{"compound": "AuCu₂I₃", "space_group": "No. 156", "method": "DFT-PBEsol", "electron band mass [m0]": 0.10}
{"compound": "ReS₄Zr", "space_group": "No. 187", "system": "+1% biaxial strain in the (0001) plane", "method": "PBE+D3(BJ)", "average DOS within approximately ±0.2 eV of the Fermi level [states/eV per atom]": 0.576, "strain energy per atom [meV per atom]": 2.514, "avg. in-plane stress (+ = tension) [GPa]": 2.280}
{"compound": "Na4SiCO6", "space_group": "C2", "method": "DFT-PBE", "remark": "doubtful", "directional harmonic mean hole mass ⟨1/m_h*⟩⁻¹ [m0]": 5.830}
{"compound": "α-Cl₂Hg₃S₂", "system": "at 2 GPa", "observed": "Cl2Hg3S2 (I213) at ambient pressure: volume = 25.60 Å³/atom (diffraction)", "method": "DFT-r2SCAN", "volume per atom [A^3/atom]": 25}
{"compound": "Cs2Se3", "space_group": "Cmc21", "method": "DFT (LDA)", "electron band mass [m0]": 0.47}
{"compound": "ordered Zr₀.₅Ti₀.₅Si₂", "space_group": "No. 12", "system": "+0.5% biaxial strain in the (010) plane", "method": "DFT-r2SCAN", "lattice parameter a [angstrom]": 14.33, "lattice parameter b [angstrom]": 3.605, "c [angstrom]": 7.267, "calculated density [g/cm^3]": 4.449, "mean distance to the closest neighbouring atom [angstrom]": 2.519, "shortest Si nearest-neighbour distance [angstrom]": 2.335}
{"compound": "Hg₄Mg₃S₂Se₅", "space_group": "No. 160", "method": "PET-OMAD-S (machine-learned potential)", "remark": "without LO-TO splitting", "top zone-centre optical mode [cm⁻¹]": 346}
{"compound": "half-Heusler AuMgSn", "method": "DFT-r2SCAN", "average DOS within approximately ±0.2 eV of the Fermi level [states/eV per atom]": 0.330, "average Fermi velocity [10⁵ m/s]": 10.44}